Simulation summary

Al2GaN2As (space group #4) was studied in DFT-PBE, where its min. internuclear distance equals 1.919 Å. As measured, Si3N4 (phase not stated) has a mean surface energy of 1.8 J/m² (clean powder). Within DFT-PBE, the (0001) surface of β-Si3N4 (space group P63/m) (5.9 Å film) is found to have a γ_surf of 2.58 J/m². Within DFT (LDA), the (010) facet of TiGeSi (space group #15) (16.7-Å-thick slab) is found to have a workfunction of 4.79 eV. Within DFT-PBE, a neutral Ca vacancy in a sheet of CaH2O2 (35-atom cell, from the pure elements) is found to have a formation enthalpy of 9.96 eV. In experiments on InCuSe2 (I-42d), the volume is 24.30 Å³/atom (293 K, diffraction). Within PET-MAD-S 1.6 (machine-learned potential), CuAu-ordered InCuSe2 is found to have a volume of 24.6 Å³ per atom. A neutral O vacancy (next to 1 Sn and 3 Zn) in a sheet of Sn2ZnO3 (36-atom cell) was studied in hybrid DFT (HSE06) (remark: doubtful), where its ionization energy equals 5.20 eV. A sheet of TaSSe (space group P21/m) (1 layer) was studied in PBE+D3(BJ), where its average distance from each atom to its closest neighbor equals 2.501 Å, its thickness excluding van der Waals radii equals 3.376 Å, its a-axis length equals 3.405 Å and its b-axis length equals 5.882 Å. Ag3Li (space group #221) was studied in PET-MAD-S 1.6 (machine-learned potential), where its E_form equals -0.11 eV per atom. ZrHfC2 (space group #123) was studied in DFT-PBEsol, where its a-axis length equals 3.281 Å, its cell length c equals 4.639 Å, its ρ equals 9.767 g/cm^3, its average distance from each atom to its closest neighbor equals 2.319 Å and its min. internuclear distance equals 2.319 Å. A sheet of BN (space group P-6m2) (5 layers) was studied in rSCAN, where its ionization energy equals 6.08 eV. Within DFT-PBEsol, the (100) facet of LaBC (space group #107) (6.0-Å-thick slab) is found to have a workfunction of 3.52 eV. Within PET-OMat-S (machine-learned potential), the point defect Sn_Si in MgSiO3 (space group #155) (1 in every 8 substituted) is found to have a substitution energy E_sub of 3.32 eV. SnGe3S8 (space group I-42m) was studied in PET-OMat-S+D3(BJ) (machine-learned potential), where its E_form equals -0.41 eV per atom. The neutral point defect Va_N (next to 2 Nb and 4 V) in V2Nb2CN3 (space group #1) (supercell size: 32 atoms) was studied in DFT-PBE, where its average outward relaxation of the first-neighbor shell around the defect equals 0.039 Å and its maximum displacement of a host atom from its unrelaxed position equals 0.133 Å. Measurements on RuSe2 (Pa-3) find a band gap of 0.9 eV. pyrite-type RuSe2 was studied in DFT (LDA), where its calculated max. energy gap near EF equals 0.308 eV and its calculated energy of the lowest unoccupied state relative to the highest occupied state equals 0.308 eV. AsSbSTe2 (space group C2/m) was studied in PBE+D3(BJ), where its average nearest-neighbor distance around As (CN = 6) equals 2.870 Å.